Formula	Space group	Case	experiment	Theory	Remark	Result
CuGaSiSe4	No. 40	-	-	HSE06	doubtful: it includes the strain energy of another functional's geometry	energy relative to the I-4 order 54.42 meV/atom
rocksalt zinc telluride	-	-	-	vdW-DF3-opt2	-	density of states within about 0.2 eV of the Fermi level 0.545 states/eV per atom; mean Fermi velocity 6.497 10⁵ m/s
strontium calcium bismuth selenide Sr2Ca2Bi2Se	No. 139	-	-	PET-OMAD-S (machine-learned potential)	-	volume 34.9 Å³/atom
copper indium ditelluride	No. 31	-	CuInTe2 (I-42d): Debye temperature 195 K (calorimetric, specific heat)	PET-MAD-S 1.6 (machine-learned potential)	-	elastic Debye temperature 181.0 K
Cu3NbS3Se	No. 160	-	-	r2SCAN	-	mean electron effective mass 1.17 m_e
iridium silicide Ir2Si	No. 189	-	-	r2SCAN	-	density of states within about 0.2 eV of the Fermi level 0.863 states/eV per atom
beryllium copper sulfide BeCu3S4	No. 215	-	-	HSE06	-	density of states within about 0.2 eV of the Fermi level 0.347 states/eV per atom; shear modulus (Hill average) 33.08 GPa; Young's modulus (Hill average) 88.10 GPa; elastic constant C11 122.1 GPa; elastic constant C12 69.63 GPa; elastic constant C44 38.62 GPa
C3H5N3O8	No. 36	under biaxial strain of -1% in the (001) plane	C3H5N3O8 (Cmc21): a = 14.046, b = 9.607, c = 5.903 Å (293 K, diffraction, on the paper's own axes)	r2SCAN+D3(BJ)	-	lattice constant a 13.84 Å; lattice constant b 9.357 Å; lattice constant c 5.766 Å; density 1.878 g/cm³; mean distance to the nearest neighbour 1.178 Å; shortest distance from C to its first shell of neighbours 1.087 Å
In4PAs3	No. 38	-	-	HSE06	-	theoretical band gap 0.35 eV
Mn-Fe-Co-Ni compound Mn2Fe4CoNi5	No. 25	+1% strain applied along the [010] axis	-	HSE06	-	theoretical band gap 0.00 eV
Co-Ni-Cu compound Co2NiCu2	No. 12	-	-	optPBE-vdW	-	net magnetic moment 0.72 μB/atom
Zr3AlTe	Cmcm	-	-	PBEsol	-	lowest optical phonon at the zone centre (negative if imaginary) 24.73 cm⁻¹
Zn4S2SeTe	No. 156	-	-	PET-MAD-S 1.6 (machine-learned potential)	-	formation energy -0.82 eV/atom
Zr-Ti-Ga compound Zr3Ti3Ga2	No. 187	-	-	r2SCAN	-	density 6.240 g/cm³; mean distance to the nearest neighbour 2.890 Å; lattice constant a 5.949 Å; lattice constant c 4.833 Å; mean distance from the Ga site to its 12 nearest neighbours 2.954 Å
C6H14Te5	No. 5	3 GPa	-	LDA	-	mean electron effective mass 0.73 m_e
Pb2SiC	No. 160	1.5 GPa	-	HSE06	-	theoretical band gap 0.00 eV
indium tungsten oxide In6WO12	No. 148	under biaxial strain of +2.4% in the (10-10) plane	-	MACE-MPA-0 (machine-learned potential)	-	energy relative to the unstrained cell 9.718 meV/atom; mean in-plane stress, positive in tension 4.783 GPa
wurtzite cadmium(II) telluride	-	sheared by +1.5% between the [0001] and [11-20] axes	unstrained CdTe (F-43m): electron mass 0.1 m_e (298 K)	HSE06	-	mean electron effective mass 0.10 m_e
Mg-In-Bi compound Mg2InBi5	No. 139	-	-	PET-OMat-S (machine-learned potential)	doubtful: it relaxed to a cell whose proportions differ from the given one's by over 8%	lowest optical phonon at the zone centre (negative if imaginary) -47.73 cm⁻¹
Au2CdSiS2Se2	No. 42	-	-	r2SCAN	without LO-TO splitting	highest zone-center phonon frequency 451 cm-1
Zn7S5SeTe	No. 160	+1.5% strain applied along the [0001] axis	-	Stillinger-Weber (force field)	-	energy relative to the unstrained cell 1.378 meV/atom; uniaxial stress, positive in tension 1.338 GPa
PbCdTeSe	No. 123	-	-	MS2	-	density of states within about 0.2 eV of the Fermi level 0.155 states/eV per atom; mean Fermi velocity 6.244 10⁵ m/s
W-Rh compound W5Rh	No. 123	-	-	LDA (VWN)	-	density of states within about 0.2 eV of the Fermi level 1.056 states/eV per atom
tantalum niobium chromium nitride Ta2Nb2CrN5	No. 187	-	-	PBEsol	-	net magnetic moment 0.04 μB/atom
GaAlPSb	P3m1	-	-	LDA	-	volume 23.9 Å³/atom
CsBrF2	No. 166	-	-	r2SCAN	-	theoretical smallest direct gap 3.765 eV
TaVN2	P-3m1	-	-	r2SCAN	-	density 11.04 g/cm³; mean distance to the nearest neighbour 2.143 Å; lattice constant a 2.850 Å; lattice constant c 16.67 Å; mean distance from the V site to its 6 nearest neighbours 2.093 Å
beryllium arsenide BeAs2	No. 15	16 GPa	-	TM	-	theoretical smallest direct gap 0.351 eV
Au6In5Bi	R32	-	-	PET-OMAD-S (machine-learned potential)	-	volume 22.5 Å³/atom
rhombohedral Lu6MoO12	-	-2% strain applied along the [0001] axis	-	r2SCAN	doubtful	mean electron effective mass 4.32 m_e
Si7Ge2Sn5	No. 160	4 GPa	-	HSE06	-	theoretical band gap 0.54 eV
hafnium vanadium titanium oxide Hf2VTiO8	No. 21	-	-	HSE06	-	net magnetic moment 0.08 μB/atom